| crystal | symmetry | functional | result | observed |
|---|---|---|---|---|
| vacancy-ordered double perovskite rubidium hexachlorostannate | Fm-3m, #225 | PBEsol | Voigt–Reuss–Hill shear modulus 7.30 GPa; Young's modulus E in the Hill approximation 18.58 GPa; elastic modulus C11 20.63 GPa; elastic modulus C12 10.08 GPa; elastic modulus C44 9.08 GPa | - |
| AgAlSiS4 | I-4, #82 | HSE06 | electron effective mass m* 0.36 m₀ | - |
| BeZnSeTe | Ima2, #46 | PBEsol | heat of formation -0.50 eV per atom | - |
| Ni | Fm-3m | PBEsol | near-Fermi-level density of states (DOS, window half-width ≈ 0.2 eV) 1.684 states/eV per atom; average Fermi velocity 2.801 10⁵ m/s; spin polarization near the Fermi level -80.01 %; largest on-site spin moment 0.604 μ_B | ordered moment 0.6 μB (for Ni, reduced to saturation at 0 K) |